{"compound": "cubic Cu₃TaTe₄ (311) surface", "space_group": "P-43m, No. 215", "method": "r²SCAN", "remark": "may be polar", "specific surface energy [J m-2]": 0.55}
{"compound": "orthorhombic CdAs₂ (100) surface", "space_group": "Pna2₁, No. 33", "method": "r²SCAN+rVV10", "specific surface energy [J m-2]": 0.47}
{"compound": "monoclinic YMoN₃", "space_group": "C2/c, No. 15", "method": "HSE06", "calculated Eg [eV]": 2.98}
{"compound": "tetragonal LuAg₈Mg₁₆Ga₇Te₃₂ (211) surface", "space_group": "I-42m, No. 121", "method": "r²SCAN", "specific surface energy [J m-2]": 0.42}
{"compound": "monoclinic SnSiO₃", "space_group": "P2/c, No. 13", "system": "aluminum substitutional on tin (AlSn)", "method": "the study of a defect in HSE06 (with r²SCAN's lattice and size correction)", "EC − ED (HSE06) [eV]": 1.03, "EA − E_VBM of the defect (HSE06) [eV]": 2.43, "deepest defect transition level measured from the nearer of the VBM and CBM (HSE06) [eV]": 1.03}
{"compound": "hexagonal Nd₅Si₃C (10-11) surface", "space_group": "P6₃/mcm, No. 193", "method": "r²SCAN", "remark": "perhaps lowered by a distortion", "specific surface energy [J m-2]": 0.94}
{"compound": "rhombohedral Sr₃Sc₄O₉", "space_group": "R3, No. 146", "method": "r²SCAN", "total magnetic moment per atom [μ_B/atom]": 0.00}
{"compound": "θ-Al₂O₃", "space_group": "C2/m, No. 12", "method": "r²SCAN+rVV10", "modulus of rigidity [GPa]": 114, "E [GPa]": 288, "lab value": "Al2O3 (R-3c): shear modulus = 160 GPa (typical, >99% Al2O3 sintered ceramic); Al2O3 (corundum, R-3c): Young's modulus = 400 GPa"}
{"compound": "orthorhombic ordered Rb₀.₇₅Na₀.₂₅Pb", "space_group": "Cmcm, No. 63", "method": "r²SCAN+rVV10", "volume [Å³/atom]": 40.4}
{"compound": "tetragonal HfCuSiAs (112) surface", "space_group": "P4/nmm, No. 129", "method": "r²SCAN", "remark": "on (112), next to Hf and Si", "adsorption energy ΔE_ads of H₂ dissociated into neighboring fragments, calculated with r2SCAN [eV]": -0.90}
{"compound": "tetragonal LaVO₄", "space_group": "I4₁/amd, No. 141", "method": "HSE06", "volume [Å³/atom]": 15.1, "lab value": "LaVO4 (P21/c): volume = 13.91 Å³/atom (diffraction)"}
{"compound": "cubic Hf₇RhPd₁₆Sn₈", "space_group": "Fm-3m, No. 225", "method": "r²SCAN", "total magnetic moment per atom [μ_B/atom]": 0.00}